When MgCd3O4 (space group Pm) is calculated with PET-OMat-S (machine-learned potential), the volume is 16 Å3/atom.
We ran PET-OMat-S (machine-learned potential) on RbAu₄In₆ (space group P6̄m2) and found that its volume is 25 Å3/atom. As measured, it has a volume of 23.05 Å³/atom (293 K, diffraction).
We ran PBE+U on CsFeBO₃ (space group P2₁2₁2₁) and found that its volume is 16 Å3/atom.
We ran DFT (PBEsol) on NaLaTi₂O₆ (space group Amm2) and found that its volume is 12 Å3/atom.
We ran rigid-ion Morse (force field) on ZnSnO₃ (space group R3c) (+0.75% axial strain in the [0001] direction) and found that its volume is 11 Å3/atom.
When Ge3Si3N8 (space group R3) (+1.5% uniaxial strain along [0001]) is calculated with MACE-MPA-0 (machine-learned potential), the volume is 11 Å3/atom.
We ran GFN1-xTB (tight binding) on Bi₈Te₉ (space group R3̄m) (-2% isotropic strain within the (0001) plane) and found that its volume is 30 Å3/atom. When unstrained Bi8Te9 (R-3m) is measured, the volume is 34.02 Å³/atom (diffraction).
We ran GFN1-xTB (tight binding) on ordered Ga₀.₇₅Al₀.₂₅N (space group P3m1) (+1% isotropic strain within the (0001) plane) and found that its volume is 13 Å3/atom.
We ran DFT (PBEsol) on AuCuSn₂ (space group P3m1) (-1% axial strain in the [0001] direction) and found that its volume is 20 Å3/atom.
When BaAl₂HfO₆ (space group R32) is calculated with r2SCAN+D3(BJ)-ATM, the volume is 11 Å3/atom.
When CrMoN₂ (space group Pmm2) is calculated with MACE-MPA-0 (machine-learned potential), the volume is 9 Å3/atom.
When Pt₃NiGeSi₃ (space group Pm) is calculated with r2SCAN meta-GGA, the volume is 15 Å3/atom.